DFT results

RbBaP (P63/mmc) by r2SCAN+rVV10 -> magnetic moment 0.00 Bohr magnetons per atom
LiTl2InF6 (Fm-3m) by DD-r2SCANH with spin-orbit coupling -> calculated band-gap energy 6.70 eV
BiPO4 (P21/m) by r2SCAN+rVV10 -> density 6.34 g/cm³, energy relative to competing phases 10 meV atom⁻¹, E_coh per atom 5.06 eV per atom [measured: density = 6.323 g/cm³]
MnFeAl2 (P4/mmm) by r2SCAN -> largest atomic magnetic moment 3.15 μ_B, J_s 0.16 T, magnitude of the spin polarization at the Fermi level 6 %, E(lowest non-FM order) − E(FM) -63 meV per magnetic atom [measured: MnFeAl2 (alloy, Pm-3m): saturation moment per atom = 0.44 μB (2 K, SQUID)]
HgIF (P-6m2) by r2SCAN+rVV10 -> magnetic moment 0.00 Bohr magnetons per atom
Pr4O5Se (Cm) by r2SCAN (remark: 4f levels left out) -> calculated E_g^dir 3.62 eV
Li2CaIn (Fm-3m) by PBEsol, quasi-harmonic to first order -> orientationally averaged linear TEC α at room temperature (GGA-PBEsol) 30.1 ppm/K, average Grüneisen parameter at room temperature (PBEsol) 1.46, isochoric thermal pressure coefficient at room temperature calculated with the PBEsol functional 2.61 MPa/K
YAg3Zn2 (P6/mmm), element: Y by PET-MAD, harmonic, on a structure that the potential relaxed and DFT didn't -> frequency of the softest zone-centre optic mode with a machine-learning interatomic potential (negative when imaginary) 15 1/cm, ω_max(Γ) (MLIP, no LO-TO splitting) 224 1/cm, lowest vibrational wavenumber among modes that double the unit cell (machine-learned force field, negative when imaginary) -33 1/cm, imaginary soft-mode frequency from an ML potential (most negative value, 0 if none) -33 1/cm, upper limit of the phonon spectrum predicted by an ML potential 248 1/cm
PaPtP (P-6m2) by PBEsol -> formation energy per atom -1.18 eV per atom
ordered Ga0.5Al0.5N (P3m1) by HSE06 -> calculated E_g^dir 3.92 eV
CeRuSn (C2/m) by linear response in PBEsol -> electron-phonon coupling constant λ 0.21
IrSCl (Pmmn) by r2SCAN+rVV10 -> average volume per atom 19.8 Å³ per atom